DFT results

GGA-PBEsol run on Ta5W (P-3m1, no. 164) finished: volume = 17 Å³ per atom
PET-OMat-S (machine-learned potential) run on Sc3NiCu2 (Cmmm), -1.5% biaxial strain in the (001) plane finished: volume = 17 Å³ per atom
r²SCAN run on Fe3GaPb2 (P6/mmm, no. 191) finished: volume = 19 Å³ per atom
DFT-LDA run on bcc Mo, ε_biax = -0.8% in the (111) plane finished: volume = 15 Å³ per atom; vs experiment: unstrained Mo (Im-3m): volume = 15.57 Å³/atom (diffraction)